DFT results

PBE+U gives Co3AlB6O15 (R3) a V/N of 10.0 A^3/atom.

PBEsol gives Cd2HgSeTe2 (P3m1) a V/N of 32.4 A^3/atom.

PET-OMat-S (machine-learned potential) predicts that Co3Ni2Si10 (R-3m) (under biaxial strain of -4.5% in the (11-20) plane) has a V/N of 12.3 A^3/atom.

PBE gives NiTi2S4 (C2/m) a V/N of 16.1 A^3/atom.

LDA predicts that InScN2 (P3m1) has a V/N of 14.2 A^3/atom.

PBE gives In2AsAlN4 (I-42m) a V/N of 14.4 A^3/atom.

GFN1-xTB (tight binding) predicts that B3P2N (Cmc21) has a V/N of 9.8 A^3/atom.

PET-OMat-S (machine-learned potential) predicts that SnPbGe2Si16 (Pm) (under biaxial strain of +1.5% in the (001) plane) has a V/N of 22.8 A^3/atom.

PET-OMat-S+D3(BJ) (machine-learned potential) gives Na2ZnSi2O6 (Fdd2) (+2.25% [010] uniaxial strain) a V/N of 12.9 A^3/atom. When unstrained Na2ZnSi2O6 (Fdd2) is measured, the volume is 12.87 Å³/atom (diffraction).

PBEsol predicts that NiCo9Al2 (P-3m1) (at 2.5 GPa) has a V/N of 10.7 A^3/atom.

SevenNet-l3i5 (machine-learned potential) predicts that SrAl2SnO6 (R32) has a V/N of 10.7 A^3/atom.

PBE predicts that TaNbC2 (Pmma) has a V/N of 11.2 A^3/atom.